Compound & Space group & System & Theory & Remark & Result & observed \\
\hline
AlCa$_{3}$Na$_{3}$P$_{4}$ & P6$_{3}$mc & Se$_{P}$ (4-fold site), 1 in 16 & DFT-LDA & - & computed largest E$_{g}$ near the Fermi energy 1.021 eV; computed energy gap between occupied and unoccupied states 0.000 eV & - \\
defect antifluorite CoLi$_{6}$O$_{4}$ & - & Zn$_{Li}$ (site 2 of 2), 1 in 24 & r2SCAN meta-GGA & - & computed largest E$_{g}$ near the Fermi energy 1.296 eV; computed energy gap between occupied and unoccupied states 1.296 eV & - \\
ordered Hg$_{0.5}$Zn$_{0.5}$C$_{2}$N$_{2}$Se$_{2}$ & P1 & neutral V$_{C}$, 28-atom cell & r2SCAN meta-GGA & doubtful: it relaxed to a cell whose proportions differ from the given one's by over 8% & computed largest E$_{g}$ near the Fermi energy 0.961 eV; computed energy gap between occupied and unoccupied states 0.961 eV & - \\
ordered BiOBr$_{0.5}$I$_{0.5}$ & - & neutral Bi$_{I}$ in a sheet, 24-atom cell & SOGGA & doubtful: the moment doesn't fit the electron count, so bands are partly filled on this k-mesh & computed largest E$_{g}$ near the Fermi energy 0.590 eV; computed energy gap between occupied and unoccupied states 0.000 eV & - \\
ordered MoS$_{1.75}$Te$_{0.25}$ & P3m1 & neutral V$_{S}$ (site 4 of 7), 36-atom cell & rVV10 & - & computed largest E$_{g}$ near the Fermi energy 0.243 eV; computed energy gap between occupied and unoccupied states 0.000 eV & - \\
wurtz-kesterite SnZnLi$_{2}$Se$_{4}$ & - & Na$_{Li}$ (site 1 of 2), 1 in 8 & HSE06 hybrid DFT & - & computed largest E$_{g}$ near the Fermi energy 2.601 eV; computed energy gap between occupied and unoccupied states 2.601 eV & undoped SnZnLi2Se4 (monoclinic, Pc): band gap 2.0 eV \\
In$_{2}$ScNaCl$_{6}$ & R3 & Cd$_{In}$ (site 2 of 2), 1 in 8 & r2SCAN+rVV10 & - & computed largest E$_{g}$ near the Fermi energy 1.542 eV; computed energy gap between occupied and unoccupied states 0.774 eV & - \\
ScAlN2 & Pm & - & HSE06 hybrid DFT & - & computed largest E$_{g}$ near the Fermi energy 4.444 eV; computed energy gap between occupied and unoccupied states 4.444 eV & - \\
CrCaF$_{5}$ & C2/m & Fe$_{Cr}$ (site 1 of 2), 1 in 4 & r2SCAN meta-GGA & - & computed largest E$_{g}$ near the Fermi energy 1.376 eV; computed energy gap between occupied and unoccupied states 1.376 eV & - \\
Ga5P3As2 & Cm & Te substituting for As (site 2 of 2), 1 in 6 & HSE06 hybrid DFT & - & computed largest E$_{g}$ near the Fermi energy 1.882 eV; computed energy gap between occupied and unoccupied states 0.000 eV & undoped GaAs0.4P0.6 (alloy, F-43m): band gap 2.1 eV (300 K) \\
NiO & R-3m & Mn$_{Ni}$, 1 in 14 & DD-RSH-CAM & - & computed largest E$_{g}$ near the Fermi energy 3.512 eV; computed energy gap between occupied and unoccupied states 3.512 eV; total spin magnetic moment of the cell 3 μB; maximum local spin moment 4.399 μB & undoped NiO (R-3m): band gap 4.0 eV (powder, O K-edge x-ray emission and absorption) \\
NbCrBa$_{2}$O$_{6}$ & Fm-3m & - & DFT (PBEsol) & not the ground state & computed largest E$_{g}$ near the Fermi energy 0.540 eV; computed energy gap between occupied and unoccupied states 0.540 eV & - \\